Calculated properties

Formula, Space group, System, experiment, Method, Remark, Result
ZnAlPSe, "R3m, #160", -, -, r2SCAN+rVV10, -, lattice thermal conductivity along a at 300 K by the Boltzmann equation in r2SCAN 27.22 W/(m K); lattice thermal conductivity along b at 300 K by the Boltzmann equation in r2SCAN 27.22 W/(m K); lattice thermal conductivity along c at 300 K by the Boltzmann equation in r2SCAN 20.96 W/(m K); free path beyond which half of the heat is carried at 300 K by the Boltzmann equation in r2SCAN 128.9 nm; mean lattice thermal conductivity with one isotope of each element at 300 K by the Boltzmann equation in r2SCAN 26.63 W/(m K); share of the heat-carrying phonons' scattering that is by four-phonon collisions at 300 K by the Boltzmann equation in r2SCAN 12.2 %
Bi5Fe2O12, "C2/m, #12", "double counting: following, bands: pbesol, kelvin: 600, wavelength: 633", -, "PBEsol+DMFT at 600 K with no U on the anions, paramagnetic, from the conductivity under 0.5 eV", "as a metal, which may be false", plasma energy of the conductivity under 0.5 eV by DMFT 1.16 eV
β-magnesium molybdate, "C2/m, #12", -, "static permittivity = 7 (polycrystal, microwave measurement)", r2SCAN0, -, static dielectric constant 7
Hg2SnSe4, "I-4, #82", -, "density = 7.13 g/cm³ (thiogallate (defect chalcopyrite), calculated from lattice parameters, X-ray)", r2SCAN+rVV10, -, density 7.05 g/cm³; energy above competing phases 12 meV/atom; cohesive energy 2.57 eV/atom
Li2MgCdP2, "P-4m2, #115", -, -, r2SCAN meta-GGA, -, computed band gap 1.8 eV
CuZn2GaS4, "I-42m, #121", -, -, r2SCAN meta-GGA, -, lattice thermal conductivity along a at 300 K by the Boltzmann equation in r2SCAN 15.91 W/(m K); lattice thermal conductivity along b at 300 K by the Boltzmann equation in r2SCAN 15.91 W/(m K); lattice thermal conductivity along c at 300 K by the Boltzmann equation in r2SCAN 16.61 W/(m K); free path beyond which half of the heat is carried at 300 K by the Boltzmann equation in r2SCAN 314.3 nm; mean lattice thermal conductivity with one isotope of each element at 300 K by the Boltzmann equation in r2SCAN 16.39 W/(m K); share of the heat-carrying phonons' scattering that is by four-phonon collisions at 300 K by the Boltzmann equation in r2SCAN 14.0 %
Sc4GeTe3, Pm-3m, -, -, "Meep, on r2SCAN+rVV10", -, wire-grid extinction ratio at 193 nm 25.5 dB; wire-grid transmittance at 193 nm 28 %
HgIn2O4, "Fd-3m, #227", -, -, HSE06 hybrid DFT, -, computed least direct gap 1.72 eV; density 8.27 g/cm³; energy above competing phases 14 meV/atom
Ba3Sc2F12, "P4/mbm, #127", -, -, "HSE06, on the structure from r2SCAN", -, electronic permittivity in HSE06 2.37
rubidium tungstate (Rb2WO4), "Pnma, #62", -, Rb2WO4 (C2/m): volume = 20.38 Å³/atom (diffraction), r2SCANh, -, volume 21 Å³/atom
Bi2O2(SO3), Aem2, -, -, HSE06 hybrid DFT, -, computed least direct gap 4.04 eV
ZnBeO2, I-42d, -, -, Boltzmann equation in r2SCAN, -, "share of the lattice thermal conductivity that is tunnelling between modes at 300 K by the Boltzmann equation in r2SCAN 1.14 %; ratio of the best direction's lattice thermal conductivity to the worst's at 300 K by the Boltzmann equation in r2SCAN 1.20; lattice thermal conductivity in its worst direction at 300 K by the Boltzmann equation in r2SCAN 23.44 W/(m K); mean width of the phonons, as a share of their frequency, at 300 K by the Boltzmann equation in r2SCAN 0.89 %; mean lattice thermal conductivity in r2SCAN at 300 K 26.6 W/(m K)"
wurtzite-derived zinc titanium nitride, -, -, -, r2SCAN meta-GGA, -, "electronic permittivity 7.24; lowest optical vibration at Γ 125 cm⁻¹; highest vibration at Γ, with the longitudinal shift 822 cm⁻¹; mean frequency of the polar vibrations 404 cm⁻¹"
LaGdO2, "R-3m, #166", "temperature: 300, mass of: O, mass: 48.0", -, "Boltzmann equation in the hybrid HSE06, with O's mass set to 48", "without scattering by electrons or spins, k-mesh untested; metallic, and in good metals electrons carry most of the heat; the lattice part leaves out scattering by electrons, so may be too high", "lattice thermal conductivity along b at 300 K by the Boltzmann equation in HSE06, with one element's mass changed 13.80 W/(m K); lattice thermal conductivity along c at 300 K by the Boltzmann equation in HSE06, with one element's mass changed 8.58 W/(m K)"
Sc3Zr2N4, "C2/m, #12", (201) face, -, r2SCAN meta-GGA, -, surface energy 2.0 J/m2
rock-salt lanthanum monoxide, "Fm-3m, #225", -, -, r2SCAN meta-GGA, -, "spread of the superconducting gap over the Fermi surface in r2SCAN, with any correction for spin-orbit coupling 22 %; London penetration depth without defects 43 nm; coherence length without defects in r2SCAN, with any correction for spin-orbit coupling 35 nm; product of λ and the phonons' mean square energy in r2SCAN, with any correction for spin-orbit coupling 444 meV²; logarithmic mean energy of the phonons that couple in r2SCAN, with any correction for spin-orbit coupling 15.1 meV"
Ca2Pt6Si, P63/mmc, -, -, r2SCAN meta-GGA, -, formation energy -0.8 eV/atom
chalcopyrite magnesium germanium phosphide, -, -, -, HSE06 hybrid DFT, -, lattice thermal conductivity in its best direction at 300 K by the Boltzmann equation in HSE06 26.33 W/(m K)
xenotime YPO4, I41/amd, -, "optical gap = 8.55 eV (powder, 7 K, exciton peak in VUV luminescence excitation spectrum), density = 4.25 g/cm³ (xenotime)", r2SCAN0, -, computed least direct gap 9.28 eV; density 4.31 g/cm³; energy above competing phases -202 meV/atom
Ca4YSe5, "I4/mmm, #139", -, -, r2SCAN meta-GGA, -, formation energy -2.3 eV/atom
Mg2V4O9, "C2/c, #15", -, -, r2SCAN meta-GGA, -, computed band gap 0.7 eV
red lead (Pb3O4), "Pbam, #55", -, "Pb3O4 (P42/mbc): volume = 18.20 Å³/atom (293 K, diffraction)", HSE06 hybrid DFT, -, volume 17 Å³/atom
Ho4MgS7, "C2/m, #12", -, -, r2SCAN+rVV10, -, density 5.79 g/cm³; energy above competing phases 32 meV/atom
La2MoO6, I-42m, -, "band gap = 3.65 eV (powder, absorption edge from reflection spectrum)", HSE06 hybrid DFT, -, computed least direct gap 5.31 eV; computed band gap with spin-orbit coupling 5.17 eV; density 5.26 g/cm³; energy above competing phases 63 meV/atom